Calculated properties

formula	symmetry	expt.	functional	average volume per atom [A^3/atom]
In₅Mg₇	No. 12	-	r2SCAN	23.1
Br₆Li₂Mo	No. 148	-	r2SCAN+U+rVV10	25.5
Au₃Sn₄U₃	No. 220	-	r2SCAN	24.9
AgAl₅Co₄	No. 123	-	r2SCAN	12.3
AlSc₃	No. 221	-	r2SCAN	21.9
FePd₁₂Sn₃	No. 123	-	r2SCAN	15.6
Fe₄V	No. 87	-	r2SCAN	12.0
Rh6IrGa	P4/mmm	-	r2SCAN	13.8
PdSi₃Sr	No. 107	-	r2SCAN	18.6
F₅Fr₂Ga	No. 123	-	r2SCAN	22.9
F₆LaY	No. 84	-	r2SCAN	14.6
CaBi3	P-1	-	r2SCAN+rVV10	32.4
Ca₂Ge₂InLi	No. 62	volume 22.66 Å³/atom (223 K, diffraction)	r2SCAN	22.4
SrPt4Si12	Im-3	-	r2SCAN	17.4
ClF₂Pu	No. 63	-	r2SCAN+U	17.6
C₁₀H₆Br₆HgN₂	No. 12	-	r2SCAN+rVV10	16.0
RbTl2F3	Pmc21	-	r2SCAN+rVV10	20.8
AlPRu₂	No. 123	-	r2SCAN	12.7
Rh₃Sn₄Sr₂Zn	No. 115	-	r2SCAN	22.6
C₂SSc₄	No. 63	-	r2SCAN	15.5
Ca₂Na₃O₆Tc	No. 12	-	r2SCAN	12.5
AsNb	No. 63	AsNb (I41md): volume 17.39 Å³/atom (diffraction)	r2SCAN	17.2
K3NiO2	P42/mnm	K3NiO2 (P41212): volume 21.34 Å³/atom (diffraction)	r2SCAN	21.0
P₃Pd₄Zr₃	No. 62	volume 15.64 Å³/atom (295 K, diffraction)	r2SCAN	15.8